compound; space group; system; method; remark; result; experimental value
O6SrTa2; No. 123; neutral vacant strontium site (VSr), 36-atom cell; HSE06; -; "calculated max. energy gap near EF 3.685 eV; calculated E_LUMO − E_HOMO 0.000 eV"; undoped O6SrTa2 (Pnma): band gap 4.4 eV (powder, diffuse-reflection absorption spectroscopy)
CuBiO2; Immm; S substituting for O, 1 in 16; MN15; -; "calculated max. energy gap near EF 3.421 eV; calculated E_LUMO − E_HOMO 3.421 eV"; -
Ba6SSe3Te2; No. 12; neutral vacant barium site (VBa) (next to 2 S, 3 Se and 1 Te), 36-atom cell; r2SCAN+D3(BJ); doubtful: the moment doesn't fit the electron count, so bands are partly filled on this k-mesh; "calculated max. energy gap near EF 2.296 eV; calculated E_LUMO − E_HOMO 0.000 eV"; -
AlGdO3 perovskite; -; nickel substituting for aluminum (NiAl), 1 in 8; DD-PBE0; doubtful; calculated max. energy gap near EF 2.897 eV; undoped AlGdO3 (Pnma): optical gap 7.08 eV (host exciton energy)